MgHgZnTe3 [#156], (0001)-plane biaxial strain: -1.5% by PBE0@PBE → calculated band gap 1.75 eV
InGaZnO4 [#160] by DFT (PBE) → mean electron mass 0.18 m_e; vs expt.: InGaZnO4 (R-3m): electron mass 0.2 m_e (Seebeck coefficient against carrier density)
Li2MgSn [#225] by DFT (LDA) → energy of formation -0.39 eV/atom
Y2Sc3N5 [#12] by DFT (PBEsol) → volume 12.5 Å³/atom
ordered W0.5Mo0.5O3 [#11], -2.4% strain along [010], no Poisson relaxation by rev-vdW-DF2 → mean distance to the nearest neighbour 1.780 Å, shortest distance from W to its first shell of neighbours 1.708 Å, longest distance from W to its first shell of neighbours 2.043 Å
K3NbO8 [#121] by DFT (PBE) → mean electron mass 2.48 m_e
ordered In0.6Ga0.4P0.4As0.6 [#160], (0001)-plane biaxial strain: +1% by DFT (PBEsol) → volume 25.2 Å³/atom
Tb2NiSi2 [#12] by DFT (PBE) → volume 19.1 Å³/atom